DFT results

Calculations on anatase TiO2 in I41/amd with DFT-LDA (remark: the highest of several in any direction) yield a LO(Γ) frequency of 864 cm-1.
Calculations on rock-salt CaO in Fm3̄m with r2SCAN+D3 yield a V/N of 13.6 Å³ per atom. Measurements on CaO (Fm-3m) find a volume of 13.94 Å³/atom (298 K, diffraction).
Calculations on zircon-type HoPO₄ with BEEF-vdW yield a cell parameter a of 6.956 Å and a lattice parameter c of 6.054 Å. When HoPO4 (I41/amd) is measured, a = 6.891, c = 6.031 Å (zircon).
Calculations on Bi2O2Se in I4/mmm with revPBE (remark: of the electrons alone, at long wavelengths) yield a refractive index n of 3.55 and a linear birefringence of 0.495.
Calculations on orthorhombic YFeO₃ with rVV10 yield a heat of formation of -2.63 eV per atom.
With rVV10, we obtain for Eu1 K1 P1 Se4 in P2₁/m a magnetic moment of 0.98 μ_B/atom.
With r2SCAN+D3, we obtain for Ca1 Zn2 in Imma an isotropic modulus of rigidity of 28.7 GPa, an isotropic modulus of elasticity E of 73.1 GPa, an isotropic Poisson's ratio of 0.273, an elastic stiffness c11 of 125 GPa, an elastic stiffness c12 of 15.0 GPa and an elastic stiffness c13 of 38.2 GPa.
Calculations on La2 S5 Zr1 in Pnma (on the r2SCAN structure) with HSE06 hybrid DFT yield a calculated VBM–CBM gap of 1.88 eV.
Calculations on Cs2 Ge3 Se8 Zn1 in P2₁2₁2₁ with PBE+D3 yield a heat of formation of -0.64 eV per atom.
Calculations on beta-SrCN₂ in R3̄m (on the r2SCAN structure) with HSE06 hybrid DFT yield a calculated minimum direct energy gap of 5.37 eV.
Calculations on rock-salt CaSe in Fm3̄m with B3LYP yield a bulk modulus of 48 GPa. Measurements on it find a bulk modulus of 52 GPa (298 K, isothermal).
Calculations on zinc-blende HgSe in F4̄3m with r2SCAN+D3 yield an ω_TO(Γ) of 121 cm-1. In the lab, it shows a zone-centre TO phonon of 130 cm⁻¹ (zinc blende, 298 K, resonance Raman scattering).